Calculated properties

## Sr2CoO3Cl in P4/nmm, no. 129
r²SCAN results
average volume per atom: 15.7 Å^3/atom
measured: volume = 15.57 Å³/atom (diffraction)

## MnCrTcO6 in P42nm, no. 102
r2SCAN+U results
average volume per atom: 10.0 Å^3/atom

## KCuMoS4 in I-4, no. 82
r²SCAN results
average volume per atom: 25.0 Å^3/atom

## K4CuNiS4 in I222
r²SCAN results
average volume per atom: 25.2 Å^3/atom

## EuTiF6 in Fm-3m, no. 225
r²SCAN results
average volume per atom: 19.2 Å^3/atom

## LuScZrO5 in Cc, no. 9
r²SCAN results
average volume per atom: 13.1 Å^3/atom

## MgPdIn in P4/mbm, no. 127
r2SCAN+rVV10 results
average volume per atom: 19.4 Å^3/atom

## LaPt2Al3 in C2/m, no. 12
LDA results
average volume per atom: 18.2 Å^3/atom

## MnPb8O in C2/m, no. 12
r²SCAN results
average volume per atom: 27.5 Å^3/atom

## Lu(OH)Se·H2O in Pmm2, no. 25
r2SCAN+rVV10 results
average volume per atom: 11.2 Å^3/atom

## delafossite CoPdO2 in R-3m
GGA-PBE results
average volume per atom: 10.5 Å^3/atom

## B20 RhGe in P213, no. 198
GGA-PBE results
average volume per atom: 15.1 Å^3/atom
measured: RhGe (Pnma): volume = 15.01 Å³/atom (diffraction)

## willemite (Zn2SiO4)
r²SCAN results
average volume per atom: 12.4 Å^3/atom
measured: volume = 12.46 Å³/atom (diffraction)

## K2B3O4F(BF4)2 in P1, no. 1
GGA-PBE results
average volume per atom: 15.1 Å^3/atom

## NaLi3CrO5 in P-1, no. 2
r²SCAN results
average volume per atom: 9.4 Å^3/atom

## Ca2Mn5Ge3 in I4/mmm, no. 139
r²SCAN results
average volume per atom: 18.1 Å^3/atom

## SbAsTeSe2 in P1, no. 1
r2SCAN+D4 results
average volume per atom: 30.2 Å^3/atom

## LaMg2Ni in Cmcm, no. 63
GGA-PBE results
average volume per atom: 22.5 Å^3/atom
measured: volume = 22.75 Å³/atom (diffraction)

## Dy2CdS4 in Fd-3m
r2SCAN+rVV10 results
average volume per atom: 25.0 Å^3/atom

## LiGeCl3 in P63, no. 173
rev-vdW-DF2 results
average volume per atom: 23.2 Å^3/atom

## LuScCd in P63/mmc, no. 194
r²SCAN results
average volume per atom: 24.3 Å^3/atom

## CsAgCl2 in P4/nmm, no. 129
r2SCAN+rVV10 results
average volume per atom: 30.5 Å^3/atom
measured: CsAgCl2 (Cmcm): volume = 29.84 Å³/atom (diffraction)

## GeN2H2 in I-42d, no. 122
r²SCAN results
average volume per atom: 10.6 Å^3/atom

## LiTiP2S6 in C2
r2SCAN+rVV10 results
average volume per atom: 20.2 Å^3/atom